GeMo2SnTe6 (R3) by DFT-LDA → net moment 0.00 μB per atom
strontium magnesium sulfide SrMgS₂ (#166), +2% uniaxial strain along [11-20], other dimensions held by LAK → energy relative to the unstrained cell 2.555 meV/atom, uniaxial stress, positive in tension 1.937 GPa
ordered CdS₀.₅Te₀.₅ (#160) by TPSS → calculated smallest direct gap 0.235 eV
titanium vanadium molybdenum nitride Ti₄V₃MoN₄ (#25) by PET-MAD-S 1.6 (machine-learned potential) → bulk modulus 199 GPa
chromium ruthenium cobalt nitride Cr₆RuCoN₂ (#123) by SevenNet-l3i5 (machine-learned potential) → lowest optical phonon at the zone centre (negative if imaginary) -88.92 cm⁻¹
antifluorite Li₂S, +1% biaxial strain in the (001) plane by DFT (PBEsol) → static permittivity 7.6
indium aluminum nitride In₅AlN₆ (#146) by DFT (PBE) → volume 15.0 Å³ per atom
sodium cadmium phosphide NaCdP (#186) by DFT (PBEsol) → energy of formation -0.24 eV per atom
ordered Sc₀.₅In₀.₅N (#166), -1% biaxial strain in the (10-10) plane by DFT (PBE) → volume 12.1 Å³ per atom
MgZn3O4 (Cm) by PBE+D3(BJ) → calculated band gap 1.37 eV [measured: Mg0.25Zn0.75O (alloy, wurtzite, P63mc): band gap 3.8 eV (film, 300 K, optical absorption)]
t-ZrO₂, -3% uniaxial strain along [001] by GW (G0W0@PBE) → calculated smallest direct gap 5.235 eV [measured: ZrO2 (tetragonal, P42/nmc): smallest direct gap 5.87 eV (film, nanostructure, 5 nm layers in Al2O3 nanolaminate, Al2O3 absorption subtracted, optical transmission and reflection)]
ScTaC2 (R-3m) by revPBE → density of states within about 0.2 eV of the Fermi level 0.144 states/eV per atom
cesium iron sulfide CsFeS₂ (#71), +1.5% biaxial strain in the (001) plane by DFT (PBEsol) → net moment 0.00 μB per atom
CuAu-ordered GaAlN2 (P-4m2), -2% uniaxial strain along [001] by DFT (PBEsol) → lattice constant a 3.165 Å, lattice constant c 4.336 Å, density 4.769 g/cm³, mean distance to the nearest neighbour 1.905 Å, shortest distance from N to its first shell of neighbours 1.892 Å, longest distance from N to its first shell of neighbours 1.945 Å
manganese niobium oxide MnNbO₄ (#119) by vdW-DF-C09 → net moment 0.64 μB per atom
cubic perovskite YAlO3 (Pm-3m) by PBEsol0 → calculated smallest direct gap 5.711 eV